As measured, MnNi4 (alloy, Fm-3m) has a Young's modulus of 191 GPa (nanoindentation). According to r2SCAN meta-GGA, MnNi4 [I4/m] has a shear modulus of 90 GPa and a Young's modulus of 234 GPa.